With HSE06, we obtain for hafnium titanate (space group I$\bar{4}$m2) a calculated minimum vertical band gap of 4.075 eV.
Calculations on Si$_{2}$GeSn (space group P3m1) (ε$_{biax}$ = -3% in the (0001) plane) with r2SCAN yield a strain along the (0001) plane normal of 2.071 %.
With r²SCAN+D3(BJ), we obtain for Ga$_{5}$SbSe$_{2}$Te$_{7}$ (space group P3m1) a cell volume per atom of 26.7 Å3/atom.
Measurements on Ni3Mn (Pm-3m) find a volume of 11.60 Å³/atom (diffraction). Calculations on L12 Ni$_{3}$Mn with PET-OMat-S (machine-learned potential) yield a cell volume per atom of 11.2 Å3/atom.
With MACE-MPA-0 (machine-learned potential), we obtain for Hf$_{3}$PtSi$_{4}$ (space group Pm) (remark: without LO-TO splitting) a highest Γ-point phonon frequency of 335 1/cm.
Calculations on AgIn (space group P4/mmm) (+1% biaxial strain in the (110) plane) with SevenNet-l3i5 (machine-learned potential) (remark: doubtful: it relaxed to a cell whose proportions differ from the given one's by over 8%) yield a cell volume per atom of 21.4 Å3/atom.
With PBEsol, we obtain for Au$_{3}$Sn$_{2}$Sb$_{2}$ (space group Cm) a cell volume per atom of 23.2 Å3/atom.
With RPBE, we obtain for FeIr3Sn4 (space group R3) (+1.6% biaxial strain in the (0001) plane) (remark: not the ground state) a net magnetic moment μ of 0.21 μB per atom.
With PBEsol, we obtain for SnPdTe$_{2}$S$_{2}$ (space group P2/m) a ΔH$_{f}$ of -0.24 eV/atom.
With r²SCAN+D3(BJ), we obtain for W$_{2}$Mo$_{2}$S$_{3}$Se$_{5}$ (space group Cm) (ε$_{biax}$ = +2% in the (100) plane) a conduction-band effective mass of 0.54 mₑ.
Experimentally, BaO (rock salt, Fm-3m) has a density of 5.992 g/cm³ (298 K, X-ray density). With r²SCAN+D3(BJ), we obtain for BaO (space group P4/nmm) a density of 6.388 g cm⁻³, an average nearest-neighbour interatomic distance of 2.579 Å and a mean bond length between the Ba site and its 4 nearest neighbours of 2.579 Å.
Calculations on TaN (space group P63mc) with WC (remark: doubtful: it includes the strain energy of another functional's geometry) yield a total-energy difference E − E_P$\bar{6}$2m of 451.7 meV per atom.
With PBE+U, we obtain for Li$_{2}$La$_{2}$V$_{3}$O$_{10}$ (space group I4/mmm) a ΔH$_{f}$ of -2.88 eV/atom.
Calculations on a nanosheet of Pb$_{2}$SSe with PBE (remark: doubtful) yield an electron affinity (EA) of 2.97 eV.
Experiment gives unstrained VOCl (Pmmn) a volume of 16.44 Å³/atom (diffraction). With vdW-DF2, we obtain for vanadium oxymonochloride (space group Pmmn) (ε$_{biax}$ = -1.6% in the (001) plane) a cell volume per atom of 17.2 Å3/atom.
With PBE, we obtain for Ruddlesden-Popper Sr$_{3}$Mo$_{2}$O$_{7}$ (space group I4/mmm) (ε$_{biax}$ = +2% in the (001) plane) an average DOS within approximately ±0.4 eV of the Fermi level of 0.363 states/eV per atom and a mean in-plane stress (negative in compression) of 5.246 GPa.
With RPBE, we obtain for a nanosheet of TiSSe a work function Φ of 5.38 eV.
With PBE, we obtain for Sc$_{3}$YAl$_{2}$N$_{6}$ (space group Cm) (remark: doubtful: it includes the strain energy of another functional's geometry) a ΔH$_{f}$ of -1.55 eV/atom.
With PBE, we obtain for D022 VNi$_{3}$ an average DOS within approximately ±0.2 eV of the Fermi level of 0.662 states/eV per atom and a mean carrier speed at the Fermi energy of 2.740 10⁵ m/s.
With PBE, we obtain for CoMgF$_{4}$ (space group Cmmm) a cell volume per atom of 11.8 Å3/atom.
With PBE, we obtain for InGaNSb (space group P2221) a cell volume per atom of 22.5 Å3/atom.
Calculations on Cu$_{2}$PN$_{2}$Br (space group P$\bar{6}$m2) with SevenNet-l3i5 (machine-learned potential) (remark: doubtful: it relaxed to a cell whose proportions differ from the given one's by over 8%) yield a wavenumber of the lowest-lying optical phonon at the Brillouin zone centre (negative if imaginary) of -450.6 1/cm.
With r²SCAN+D3(BJ), we obtain for arsenous iodide (space group R$\bar{3}$) (uniaxial ε_[1$\bar{1}$00] = +1.6%, ε$_{⊥}$ = 0) a conduction-band effective mass of 0.76 mₑ.
Calculations on HfSiC$_{2}$ (space group P6$_{3}$mc) with vdW-DF-cx yield a conduction-band effective mass of 0.50 mₑ.